Simulation summary

Within PBE0, a neutral zinc vacancy defect in B3 zinc oxide (32-atom cell) (remark: doubtful) is found to have a total magnetization of the cell of 2 μB.
BrCsI$_2$Tl in P4/mmm, #123 was studied in DFT-PBE, where its electronic DOS in a window of about ±0.4 eV centered on the Fermi energy equals 0.235 states/eV per atom.
Neutral antisite indium on the aluminum sublattice (In(Al)) in In2GaAlO6 in #146 (40-atom cell, chemical potentials of the pure elements) was studied in SevenNet-0 (machine-learned potential), where its defect formation enthalpy ΔH$_f$ equals 3.7 eV.
A gallium substitutional on silicon in C$_2$NbSi in P6$_3$mc, #186 (25% Ga) was studied in PBE+SOC, where its electronic DOS in a window of about ±0.4 eV centered on the Fermi energy equals 0.336 states/eV per atom.
A (010) slab of Al$_5$In in C2/m, #12 (13.6 Å film) was studied in DFT-PBE, where its surface energy per unit area equals 0.9 J/m².
Within MACE-MPA-0 (machine-learned potential), the (110) surface of PbSnS2 in Pmc21 (5.9 Å film) is found to have a surface energy per unit area of 0.1 J/m².
AlAs$_2$In$_5$P$_4$ in Cm, #8 was studied in DFT-PBE, where its unit-cell parameter a equals 15.59 Å, its unit-cell edge length b equals 4.203 Å and its c-axis length equals 10.03 Å.
In experiments on BN (cubic, F-43m), the electron affinity is -0.3 eV. Within DFT (r2SCAN), a 2D sheet of boron nitride in P-6m2, #187 (3 layers) is found to have an E$_{vac}$ − E$_{CBM}$ of 1.0 eV.
Within PET-MAD-S 1.6 (machine-learned potential), IrRh$_2$Sn in I4/mmm, #139 is found to have an elastic tensor component C$_{44}$ of 109.2 GPa, a Poisson's ratio ν$_H$ in the Hill approximation of 0.317, a polycrystalline P-wave velocity of 4.877 km/s, a v$_t$ (polycrystal) of 2.526 km/s and an elastic Debye temperature θ$_D$ of 340.5 K.
Within r2SCAN+D4, a (001) slab of B1 indium nitride (14.0 Å film) (remark: doubtful: it includes the strain energy of another functional's geometry) is found to have a surface energy per unit area of 1.2 J/m².
Al$_5$As$_3$P$_2$ in I-4m2, #119 was studied in SCAN (remark: doubtful), where its m$_e$* equals 0.37 m0.
A (10-10) slab of NiAs-type PtSn in P6$_3$/mmc, #194 (10.7 Å film) was studied in WC (remark: doubtful), where its electron work function equals 4.4 eV.
A (11-20) slab of CuPt-ordered As$_2$GaIn in R3m, #160 (4.2 Å film) was studied in DFT-PBEsol, where its E$_{vac}$ − E$_{CBM}$ equals 3.7 eV.
Within DFT-PBE, a neutral C interstitial in IrRhCu6 in P-6m2 (24-atom cell) is found to have an electronic DOS in a window of about ±0.4 eV centered on the Fermi energy of 0.622 states/eV per atom.
Within DFT-PBE, a nitrogen substitutional on oxygen (site 2 of 4) in BaO$_6$Ru$_2$Sr in Amm2, #38 (1 in 18) is found to have a ΔE$_{sub}$ of 2.1 eV.
Within DFT-PBEsol, a neutral aluminum vacancy defect (6-fold site) in Al$_3$Pt$_2$ in P-3m1, #164 (30-atom cell) is found to have an average displacement of first-nearest-neighbor atoms away from the defect site of -0.040 Å and a maximum host-atom displacement Δr$_{max}$ of 0.046 Å.
Within DFT-PBEsol, Co$_2$Pd in P6$_3$/mmc, #194 is found to have a net magnetic moment μ of 1.4 μ_B/atom.
A (100) slab of CoGePtSi in Pmn2$_1$, #31 (7.0 Å film) was studied in DFT (r2SCAN), where its electron work function equals 4.8 eV.
Within DFT-PBEsol, a (11-20) slab of BiNa$_6$Sb in P-6m2, #187 (5.4 Å film) is found to have a mean NN distance of 3.066 Å, a slab thickness d between the centres of the outermost atoms of 3.312 Å and a shortest interatomic distance d$_{min}$ of 2.983 Å.
NbO$_{10}$Ta$_2$V in Pm, #6 was studied in DFT-PBEsol, where its calculated widest gap in the density of states around E$_F$ equals 1.355 eV and its calculated ε(lowest unoccupied) − ε(highest occupied) equals 1.355 eV.
Experimentally, BaTiS3 (P63/mmc) has a volume of 22.92 Å³/atom (diffraction). Within DFT (r2SCAN), barium titanium sulfide in Pm-3m, #221 is found to have a mean atomic volume of 22 Å³ per atom.
A (0001) slab of Cu$_2$Mn in P-3m1, #164 (6.2 Å film) was studied in DFT-PBE (remark: doubtful), where its electronic DOS in a window of about ±0.2 eV centered on the Fermi energy equals 1.578 states/eV per atom.
Within r2SCAN+D3(BJ), Cd$_3$S$_3$Se$_2$Zn$_2$ in R3m, #160 is found to have a m$_e$* of 0.14 m0.
Within optB88-vdW, Ge substituting for P in hexagonal Li3P in P63/mmc (under +2% of biaxial strain in the (0001) plane, 5.56% Ge) (remark: doubtful: the moment doesn't fit the electron count, so bands are partly filled on this k-mesh) is found to have a total magnetization of the cell of 0.747 μB and a largest local spin magnetic moment μ$_{spin}$ of 0.249 μB.
Within MACE-MPA-0 (machine-learned potential), a (11-20) slab of AgCuLa in P-6m2, #187 (4.6 Å film) is found to have a surface energy per unit area of 0.8 J/m².
Within PET-OMat-S+D3(BJ) (machine-learned potential), a neutral mercury antisite on the cadmium site (site 2 of 3) in Cd$_3$HgTe$_4$ in Pm, #6 (32-atom cell, from the pure elements) is found to have a defect formation enthalpy ΔH$_f$ of 0.5 eV.
A neutral sulfur vacancy defect in BaO$_6$PbS in F-43m, #216 (36-atom cell, from the pure elements) was studied in AM05, where its defect formation enthalpy ΔH$_f$ equals 6.9 eV.
Within PBE+D3(BJ), SSe$_2$Zn$_3$ in P3m1, #156 is found to have a mean atomic volume of 22 Å³ per atom.
C$_{10}$GeSi$_8$Sn in Pm, #6 was studied in PET-MAD-S 1.6 (machine-learned potential), where its bulk modulus equals 198 GPa.
Al$_3$InO$_6$ in R3, #146 was studied in SCAN, where its calculated widest gap in the density of states around E$_F$ equals 4.428 eV and its calculated ε(lowest unoccupied) − ε(highest occupied) equals 4.428 eV.
A (11-20) slab of NiPd in R-3m, #166 (6.7 Å film) was studied in DFT-PBE, where its surface energy per unit area equals 1.7 J/m².
The (100) surface of Ta2W in Fmmm (9.7 Å film) was studied in DFT (LDA), where its electronic DOS in a window of about ±0.2 eV centered on the Fermi energy equals 1.243 states/eV per atom.